{"compound": "beryl (Be₃Al₂Si₆O₁₈)", "measured": "bulk modulus 170 GPa (beryl, single crystal, isothermal, single-crystal XRD compression)", "method": "PBEsol", "incompressibility [GPa]": 176}
{"compound": "rocksalt caesium hydride", "space_group": "#225", "method": "PBE+D3", "C33 [GPa]": 25.1, "C44 [GPa]": 5.5, "C66 [GPa]": 5.5}
{"compound": "delafossite copper(I) chromite", "measured": "formation enthalpy -670.8 kJ/mol (delafossite 3R, powder, 298 K, third-law analysis of literature emf data with measured heat capacity)", "method": "BEEF-vdW", "formation energy per atom [eV per atom]": -1.48}
{"compound": "In1 P1 S4", "space_group": "#82", "system": "on the r2SCAN structure", "measured": "band gap 3.44 eV", "method": "HSE06", "calculated min. direct gap [eV]": 3.62}
{"compound": "Rh2Si", "space_group": "Pnma", "measured": "a = 5.41, b = 3.93, c = 7.38 Å (X-ray diffraction, on the paper's own axes)", "method": "AM05", "unit cell dimension a [angstrom]": 5.332, "lattice parameter b [angstrom]": 3.917, "lattice parameter c [angstrom]": 7.394}
{"compound": "Au3 Ho1", "space_group": "#59", "method": "AM05", "formation energy per atom [eV per atom]": -0.73}
{"compound": "Ag1 Bi1 P2 Se6", "space_group": "#148", "measured": "volume 25.30 Å³/atom (293 K, diffraction)", "method": "revTPSS", "V/N [Å3/atom]": 27.3}
{"compound": "CABB double perovskite", "method": "PBE", "V/N [Å3/atom]": 37.8}
{"compound": "NdTe2", "space_group": "P4/nmm", "measured": "volume 29.30 Å³/atom (diffraction)", "method": "PBE+D3", "V/N [Å3/atom]": 29.8}
{"compound": "FeB-type YPt", "method": "r2SCAN+D3", "unit cell dimension a [angstrom]": 7.013, "lattice parameter b [angstrom]": 4.480, "lattice parameter c [angstrom]": 5.524}
{"compound": "cattierite (cobalt disulphide)", "measured": "saturation moment per atom 0.3033 μB (pyrite, single crystal, magnetometry)", "method": "revTPSS", "magnetic moment [μB per atom]": 0.33}
{"compound": "hexagonal close-packed technetium", "method": "optB86b-vdW", "C33 [GPa]": 571, "C44 [GPa]": 132, "C66 [GPa]": 136}
{"compound": "Cd1 Cs1 In1 Te3", "space_group": "#15", "measured": "volume 39.58 Å³/atom (293 K, diffraction)", "method": "rVV10", "V/N [Å3/atom]": 41.5}
{"compound": "ferberite (iron(II) tungstate)", "space_group": "#13", "method": "r2SCAN+rVV10", "remark": "in its own antiferromagnetic order", "magnetic moment [μB per atom]": 0.00}
{"compound": "skutterudite CeRu₄Sb₁₂", "measured": "optical gap 0.05 eV (charge hybridization gap, metallic conduction, low temperature, optical conductivity)", "method": "HSE06+D3", "calculated energy band gap [eV]": 0.00}
{"compound": "olivine-type cadmium orthogermanate", "space_group": "#62", "method": "revPBE+D3", "formation energy per atom [eV per atom]": -1.33}